Simulation summary

compound, space group, case, experiment, functional, remark, result
ordered Ta1.5Nb0.5O5, "Cm, #8", -, -, PBE, -, theoretical VBM–CBM gap 1.72 eV
GaBP2, "P-3m1, #164", -, -, LDA, -, density of states N(E) averaged over approximately E_F ± 0.2 eV 0.304 states/eV per atom
In2Al4NSb5, "P3m1, #156", -, -, PBEsol, -, unit-cell parameter a 4.268 Å; lattice parameter c 21.00 Å; volumetric mass density 4.813 g/cm3; avg. NN distance r_NN 2.516 Å; minimum first-shell distance around Al 1.849 Å; longest center-to-vertex distance in the Al coordination polyhedron 2.679 Å
ZnCuSi, "P-62m, #189", -, -, SevenNet-0 (machine-learned potential), -, enthalpy of formation 0.05 eV/atom
gamma-Si3N4, -, (001)-plane biaxial strain: -1.2%, "unstrained Si3N4 (P63/m): volume 10.39 Å³/atom (200 K, diffraction)", PBEsol, -, atomic volume 8.2 Å3/atom
FeSeS, "Pmn21, #31", (100)-plane biaxial strain: +2.4%, -, PBE+rVV10L, -, softest optical mode frequency at q = 0 (negative if unstable) 153.1 cm-1
ordered Ba0.5Sr0.5ZrO3, "Amm2, #38", uniaxial [001] strain of -2.4%, -, r2SCAN, -, m_e* 0.50 mₑ
Sr2TiFeO6, "Fm-3m, #225", in the Sr2RuFeO6 lattice, -, AM05, -, density of states N(E) averaged over approximately E_F ± 0.2 eV 0.366 states/eV per atom; near-E_F spin polarization -87.94 %; highest spin magnetic moment among all atomic sites 1.688 μ_B
PbSnO2S, "P4/mmm, #123", -, -, PBE, doubtful, density of states N(E) averaged over approximately E_F ± 0.2 eV 0.081 states/eV per atom
SrCoAsO2, P4/mmm, -, -, PET-OMat-S (machine-learned potential), -, atomic volume 15.7 Å3/atom
CdSrCuO3, "Imm2, #44", -, -, LDA, -, atomic volume 12.6 Å3/atom
CaAl2Si2, P-3m1, -, -, TPSS, -, density of states N(E) averaged over approximately E_F ± 0.2 eV 0.133 states/eV per atom